Simulation summary

| Formula | Symmetry | Case | experimental value | Method | Remark | Result |
|---|---|---|---|---|---|---|
| the reaction Mo(NH3)Cp2* → Mo(NH2)Cp2* + H* on Mo/N-terminated β-Mo2N(001) | - | - | - | rev-vdW-DF2 | this method missed its lab check; an adsorbate's ring lies on the surface, and has nearly left its metal | ETS − EIS, with the adsorbed reactant as initial state 0.72 eV |
| the reaction SiBr3* → SiBr2* + Br* on Sc/Si-terminated ScSi(010) (axes c < a < b) | - | - | - | r2SCAN+rVV10//rev-vdW-DF2 | not checked against measurements | reaction energy with each species adsorbed separately -1.43 eV |
| single V atom on unsupported 1H-phase WSe₂ monolayer with a pore left by removing one W and its full shell of six Se | - | - | - | rev-vdW-DF2 on r2SCAN+rVV10 geometries | the same calculation in r2SCAN+rVV10 missed its lab check; includes a lasting relaxation of the sheet; the empty opening is metastable | E_ads at the most favorable site, referenced to the isolated atom, positive for binding 6.80 eV; relative energy of the permeation transition state (reference: isolated atom) -5.92 eV; ΔE_min (ref. adatom on pristine sheet) -5.03 eV; energy of the penetration transition state referenced to the adatom on the pristine sheet -4.15 eV |
| amorphous ternary oxide containing indium and zinc in a mole ratio of 1 to 3 | - | O atom (bonded to 2 In and 2 Zn; 3.19 Å from the defect) at an O vacancy (charge +2; the missing O was bonded to 4 Zn; nearest metals Zn at 1.8 Å, Zn at 1.9 Å, Zn at 2.0 Å, Zn at 2.1 Å and Zn at 3.0 Å) | - | r2SCAN | such values missed their lab check; a learned potential made the glass | oxygen-17 quadrupolar coupling C_Q 2.05 MHz; asymmetry parameter of the nuclear quadrupole interaction 0.57 |
| wurtzite AlN with 8.33% Sr and 8.33% Sn on the cation sublattice | - | stress-free, one quasi-random Al40Sr4Sn4N48 cell, uniform polarization reversal through the layered hexagonal structure | - | r2SCAN+rVV10 | not checked against measurements | energy barrier for polarization reversal 308.6 meV per formula unit; total energy change on polarization reversal with the dopant configuration frozen 12.1 meV per formula unit; Ps along c (ΔP/2) 126.6 μC/cm² |
| amorphous ternary oxide containing indium and gallium in a mole ratio of 2 to 1 | - | O atom (neighbours In at 2.02 Å (which has 5 O), In at 2.05 Å (5 O), In at 2.19 Å (6 O); 2.14 Å from the defect) at an O vacancy (charge +2; the missing O was bonded to 4 In; nearest metals In at 2.3 Å, In at 2.3 Å, In at 2.5 Å, In at 2.7 Å and Ga at 3.8 Å), 1 eV broadening, energy scale calibrated to ZnO's measured peak | - | r2SCAN with half a core hole | such values missed their lab check; a learned potential made the glass | onset energy of the oxygen K-edge NEXAFS spectrum at the 0.25 Mb level 531.25 eV; O K-edge XAS intensity-weighted average energy (IWAE, 528–548 eV) 538.53 eV; E_peak (O K-edge XAS, peak 1 of 3) 533.3 eV; O K-edge absorption peak energy (2nd of 3 peaks) 538.4 eV; energy of the 3rd of 3 absorption maxima at the oxygen K edge 547.2 eV |
| ScPtGa | Pnma | - | a = 6.308, b = 4.334, c = 7.514 Å (Guinier powder XRD, on the paper's own axes) | PBEsol | - | a-axis lattice constant 6.2665 angstrom; unit cell dimension b 4.3255 angstrom; c 7.4889 angstrom |
| amorphous ternary oxide containing gallium and zinc in a mole ratio of 1 to 2 | - | O atom (bonded to 1 Ga and 3 Zn; to 1 Ga and 2 Zn without the defect; 2.82 Å from the defect) at an O vacancy holding two H (charge 0; as two H on metals; the missing O was bonded to 1 Ga and 3 Zn; nearest metals Ga at 1.8 Å, Zn at 2.1 Å, Zn at 2.2 Å, Zn at 3.1 Å and Zn at 3.2 Å) | - | r2SCAN | such values missed their lab check; a learned potential made the glass; includes a lasting rearrangement of the glass | oxygen-17 quadrupolar coupling C_Q 4.84 MHz; asymmetry parameter of the nuclear quadrupole interaction 0.50 |